DFT results

formula & symmetry & functional & C$_{33}$ [GPa] & C$_{44}$ [GPa] & C$_{66}$ [GPa] & experiment \\
\hline
chalcopyrite zinc tin phosphide & - & r2SCAN+rVV10 & 116 & 57.4 & 57.1 & - \\
sodium β-alumina (NaAl$_{11}$O$_{17}$) & - & HSE06+D3 & 281 & 38.9 & 109 & C33 = 245 GPa (beta alumina, single crystal, inelastic neutron scattering), C44 = 45 GPa (beta alumina, single crystal, optical interferometry), C66 = 108 GPa (beta alumina, single crystal, optical interferometry) \\
hcp Sc & P63/mmc & PBE0 & 143 & 41.8 & 38.0 & C33 = 106.2 GPa (single crystal, 300 K), C44 = 27.7 GPa (295 K, measured values compiled by Hearmon), C66 = 26.8 GPa (hcp, single crystal, 298 K) \\
BaTiSi3O9 & P-6c2 & revPBE+D3 & 205 & 53.0 & 58.3 & - \\
zinc-blende mercury telluride & - & optB86b-vdW & 47.0 & 17.9 & 17.9 & C44 = 21.16 GPa (single crystal, 290 K, ultrasonic) \\
PbHfO3 & Pbam & DFT (LDA) & 274 & 74.4 & 89.8 & - \\
PrFe4P12 & Im-3 & PBE+D3 & 352 & 120 & 120 & - \\
SrIn$_{2}$As$_{2}$ & P6$_{3}$/mmc & revPBE & 77.1 & 25.1 & 28.4 & - \\
hcp Cd & P63/mmc & OFR2 & 45.0 & 16.7 & 39.7 & C33 = 51.22 GPa (hcp, single crystal, 300 K, adiabatic), C44 = 18.5 GPa (hcp, single crystal), C66 = 38 GPa (single crystal) \\
bertrandite Be$_{4}$Si$_{2}$O$_{7}$(OH)$_{2}$ & - & optB86b-vdW & 225 & 91.4 & 61.0 & - \\
rock-salt EuS & Fm-3m & r2SCAN+D3 & 151 & 30.0 & 30.0 & C44 = 27 GPa (ultrasonic velocity) \\
312 MAX phase Ti$_{3}$GeC$_{2}$ & - & r2SCAN+rVV10 & 358 & 143 & 142 & - \\
AlB2-type zirconium diboride & P6/mmm & optB86b-vdW & 434 & 254 & 252 & C33 = 436 GPa (single crystal, 300 K, rectangular parallelepiped resonance), C44 = 248 GPa (hexagonal), C66 = 255.4 GPa (single crystal, 300 K, rectangular parallelepiped resonance) \\
beryllium silicate (Be$_{2}$SiO$_{4}$) & R$\bar{3}$ & revPBE+D3 & 384 & 85.1 & 88.7 & C33 = 391 GPa, C44 = 91.4 GPa \\
Re2P & Pnma & DFT-HSE06 & 560 & 243 & 206 & - \\
cubic yttria & Ia$\bar{3}$ & vdW-DF-cx & 218 & 78.3 & 78.3 & C44 = 67 GPa (cubic, single crystal, 298 K) \\
body-centered cubic molybdenum & - & DFT-PBE & 465 & 101 & 101 & C44 = 109 GPa (bcc, single crystal, 300 K) \\
pyrochlore Y2Ti2O7 & Fd-3m & r2SCANh & 374 & 109 & 109 & C44 = 97.2 GPa (at room temperature, by resonant ultrasound spectroscopy, on a single crystal) \\
TlCl & Pm-3m & DFT-PBEsol & 47.7 & 10.7 & 10.7 & C44 = 7.69 GPa (cubic, single crystal, 298 K) \\
akimotoite (magnesium metasilicate) & R$\bar{3}$ & SCAN & 380 & 114 & 159 & C33 = 382 GPa (ilmenite, single crystal), C44 = 104 GPa (single crystal, Brillouin spectroscopy at room conditions), C66 = 152 GPa (ilmenite, single crystal) \\
thulium phosphate (TmPO$_{4}$) & I4$_{1}$/amd & vdW-DF2 & 350 & 77.1 & 22.1 & C44 = 67 GPa (zircon, earlier measurement), C66 = 16 GPa (zircon, earlier measurement) \\
cesium silver bismuth chloride double perovskite & - & rVV10 & 52.3 & 7.6 & 7.6 & C44 = 8.55 GPa (single crystal, 293 K, Brillouin light scattering) \\
spinel-type potassium tetracyanomercurate & - & B3LYP & 21.1 & 3.2 & 3.2 & - \\
cubic cerium dioxide & - & r2SCAN+D4 & 368 & 57.1 & 57.1 & C44 = 60 GPa (fluorite, single crystal, 298 K) \\